Computed values

With PBEsol, at 300 K with vibrations, we obtain for CdCN2 (R-3m) a finite-temperature volume V at room temperature (DFT-PBEsol, vibrations included) of 13.20 A^3/atom. When it is measured, the volume is 13.10 Å³/atom (diffraction).
Calculations on orthorhombic NiLa₂N (Cmcm) with r²SCAN with the coupling to phonons yield a Sommerfeld constant from r2SCAN with any spin-orbit coupling correction included of 7.60 mJ/(mol K²).
With HSE06, we obtain for rhombohedral PdZnF₆ (R3̄) a calculated VBM–CBM gap of 3.92 eV.
Calculations on trigonal PtCs₂F₆ (P3̄m1) with r²SCAN+rVV10 yield a net magnetization of 0.00 μB/atom.
With HSE06, we obtain for Mg3MnTe4 (P-3m1) a calculated VBM–CBM gap of 1.52 eV.
With r²SCAN+U, from the elastic constants, we obtain for Ba2Cu3O5 (Cmmm) a polycrystalline P-wave velocity V_P of 5.32 km s⁻¹, a S-wave velocity V_S of the polycrystalline aggregate of 2.87 km s⁻¹ and an elastic Debye temperature of 376 K.
Calculations on monoclinic Sr₂GeO₄ (P2₁/c) with HSE06 yield an optical permittivity ε_opt of 3.10, a lowest optical phonon frequency at Γ of 66 cm⁻¹ and a maximum zone-center phonon frequency with LO-TO splitting of 850 cm⁻¹.
With r2SCAN, we obtain for Cu2BeGeS4 (I-4) (temperature: 300) a lattice thermal conductivity along the c axis at room temperature (BTE, r2SCAN) of 8.23 W m-1 K-1.
With HSE06, we obtain for tetragonal CdMgSi₂As₄ (I4̄) a calculated minimum vertical gap between the valence and conduction bands of 1.90 eV.
Calculations on orthorhombic C₂Cl₄F₂ (Pnma) (element: C) with the Bethe-Salpeter equation for an X-ray absorption spectrum (on r²SCAN's bands) (remark: at one of C's 2 sites) yield a BSE-calculated cross-section σ at the first peak of the carbon K-edge NEXAFS spectrum of 13.8 Mb.
Calculations on rhombohedral Zr₃Y₅N₈ (R3̄m) with r2SCAN yield a calculated VBM–CBM gap of 0.00 eV.
Calculations on tetragonal AgReHf₂ (P4/mmm) with the Boltzmann equation for a metal (on r²SCAN's electron-phonon coupling, with PBEsol's spin-orbit correction) yield a r2SCAN electron mean free path at room temperature, including any spin-orbit correction of 4.4 nm, a phonon contribution to the electrical resistivity at room temperature at the r2SCAN level, with any spin-orbit coupling (SOC) correction included of 31.64 μΩ cm, a 300 K resistivity of 8-nm-wide square nanowires from r2SCAN, corrected for spin-orbit interaction where applicable of 31.4 μΩ cm, a r2SCAN Drude scattering time τ of electrons at room temperature, including any SOC correction of 8.5 fs, a resistivity anisotropy ρ_max/ρ_min of 1.56 and a lowest principal resistivity ρ_min at room temperature (phonon scattering only) of 24.06 μΩ cm.
Calculations on orthorhombic CoThC₂ (Amm2) with r²SCAN, for the best-conducting or the mean polarisation (remark: above a zero of ε1 at 0.71 eV that is too damped to count) yield a lowest plasmon energy (best-conducting or mean polarization) of 16.03 eV.
With rev-vdW-DF2, we obtain for tetragonal AcOBr (P4/nmm) a formation energy from the elements of -3.13 eV/atom.
Calculations on hexagonal Ni₂SrSi (P6₃/mmc) with r²SCAN+rVV10, from the optical spectrum yield an intraband plasma frequency of 5.50 eV.
With r2SCAN, we obtain for the (112) surface of Zr5O2 (C2/c) an E_vac − E_F of 3.64 eV.
Calculations on a (310)-oriented cubic IrMo₃ surface (Pm3̄n) with PBEsol yield an E_vac − E_F of 4.51 eV.
With vdW-DF3-opt2, we obtain for trigonal ZrTe₂ (P3̄m1) a density ρ of 6.49 g/cm³, a signed distance to the hull of all other phases (positive above) of -50 meV atom⁻¹ and a density of states at the Fermi level of 0.34 per eV per atom. When it is measured, the density is 6.38 g/cm³.
With r2SCAN, we obtain for Zr5CuIn3 (P-62m) (no spin) a volume per atom of 21.4 A^3/atom.
With r²SCAN+rVV10, we obtain for BaAgSF (P4/nmm) a volume per atom of 20.7 A^3/atom.
With r2SCAN, we obtain for monoclinic Ca₂GeO₄ (P2₁/c) a shear modulus of 46 GPa and an elastic modulus (E) of 119 GPa.
Calculations on a (201)-oriented monoclinic Pb₂Pd₂K surface (C2/m) with r2SCAN yield an E_vac − E_F of 3.46 eV.
Calculations on tetragonal Sn₂Mn (I4/mcm) with r2SCAN yield a percentage of the positive CTE contribution offset by negative-Grüneisen modes at room temperature (r2SCAN) of 0.00 %, a fully quasi-harmonic mean linear thermal expansivity at room temperature computed with r2SCAN of 28.8 ppm/°C and a Young's modulus times the square of the r2SCAN mean linear thermal expansion coefficient at room temperature of 58.8 J/(m³ K²).
With r2SCAN, we obtain for hexagonal PtMn₃ (P6₃/mmc) a calculated VBM–CBM gap of 0.00 eV. In experiments on PtMn3 (cubic L1_2, Pm-3m), the band gap is 0 eV (metallic, no gap).